[DFT-PBE] beta-AgI [P6₃mc, no. 186]: cell volume per atom = 36.4 Å3/atom [experiment: volume 34.03 Å³/atom (diffraction)]
[DFT-r2SCAN] Au₅Cl₄Br [I4/mmm, no. 139] (remark: doubtful: it relaxed to a cell whose proportions differ from the given one's by over 8%): formation enthalpy = 0.04 eV per atom